DFT results

When In2GaYN4 (Pm) (at 6 GPa) is calculated with GLLB-SC, the calculated band gap E_g is 1.8 eV.
When EuN2Sn (P3m1) (+1.6% biaxial strain in the (0001) plane, other dimensions held) is calculated with r2SCAN meta-GGA, the calculated band gap E_g is 0.0 eV.
When CdHg5Se6 (P1) is calculated with GGA-PBEsol, the calculated band gap E_g is 0.5 eV.
We ran revPBE on BIn2N6Y3 (P4mm) and found that its calculated band gap E_g is 0.0 eV.
When Sb2S3 (C2/m) (-1.5% uniaxial strain along [100]) is calculated with LDA (VWN), the calculated band gap E_g is 0.7 eV. When unstrained Sb2S3 (Pnma) is measured, the band gap is 1.7 eV (0 K).
When 4H-SiC (P63mc) (-2% uniaxial strain along [0001]) is calculated with HSE06 hybrid DFT, the calculated band gap E_g is 3.1 eV. When unstrained SiC (4H, P63mc) is measured, the band gap is 3.26 eV (below 5 K).
When Sr2PbO4 (Pbam) is calculated with GGA-PBEsol, the calculated band gap E_g is 1.5 eV. Experimentally, Sr2PbO4 (Pbam) has a band gap of 1.75 eV (orthorhombic Pbam, powder, 300 K, UV-Vis diffuse reflectance).
We ran r2SCAN meta-GGA on InAlN2 (Pna21) and found that its calculated band gap E_g is 1.9 eV. Measurements on Al0.5In0.5N (alloy, wurtzite, P63mc) find an optical gap of 2.56 eV (film, sputtered on sapphire, degenerate n-type 10^20-10^21 cm-3, Burstein-Moss shifted).
We ran HSE06@PBE on cubic Ba2BiO6Ta and found that its calculated band gap E_g is 3.9 eV. In the lab, Ba2BiO6Ta (R-3) shows a band gap of 3.2 eV (film, 40 nm, optical absorption).
When Al2GaN4Sc (Pm) (+0.75% uniaxial strain along [010]) is calculated with WC, the calculated band gap E_g is 3.0 eV.
When MoSTe (F-43m) is calculated with HSE06 hybrid DFT, the calculated band gap E_g is 0.0 eV.
When In5Bi (R-3m) is calculated with GGA-PBE, the calculated band gap E_g is 0.0 eV.
We ran GGA-PBEsol on InScN2 (P3m1) (on the lattice of InGaN2) and found that its calculated band gap E_g is 1.7 eV.
We ran GW (G0W0@PBE) on Al4AsP3 (Amm2) and found that its calculated band gap E_g is 2.1 eV.
When CuZr (Cm) is calculated with r2SCAN meta-GGA, the calculated band gap E_g is 0.0 eV.
When γ-F2Sn (P41212) is calculated with HSE06@PBE, the calculated band gap E_g is 4.1 eV.
We ran GGA-PBEsol on face-centered cubic Co (-0.5% biaxial strain in the (110) plane) and found that its calculated band gap E_g is 0.0 eV. Experiment gives unstrained Co (A1, Fm-3m) a band gap of 0 eV (metallic, no gap).
When C (Fd-3m) is calculated with GW (G0W0@PBE), the calculated band gap E_g is 5.5 eV. In the lab, it shows a band gap of 5.48 eV (diamond, CVD).
When AuInSb2 (R3m) (on the lattice of InGaSb2) is calculated with RPBE+D3, the calculated band gap E_g is 0.0 eV.
We ran HSE06@PBE on HfMgN2 (I-42d) and found that its calculated band gap E_g is 3.7 eV.
When 2H-SSeW is calculated with DFT-LDA, the calculated band gap E_g is 0.7 eV. Experimentally, SSeW (P3m1) has an optical gap of 1.84 eV (film, 1 layer, photoluminescence band centre).
We ran GGA-PBEsol on Sr2Mn2O5 (Pbam) (remark: not the ground state) and found that its calculated band gap E_g is 0.0 eV.
We ran GGA-PBEsol on Ba2OTe (R-3m) (-0.75% biaxial strain in the (11-20) plane) and found that its calculated band gap E_g is 0.9 eV. Measurements on unstrained Ba2OTe (P4/nmm) find an optical gap of 3.0 eV (approximate value).
When Ge4Si (Imma) (-3% biaxial strain in the (010) plane) is calculated with mBJ, the calculated band gap E_g is 0.5 eV. Measurements on unstrained Ge0.8Si0.2 (diamond, random alloy, Fd-3m) find a band gap of 0.85 eV (300 K).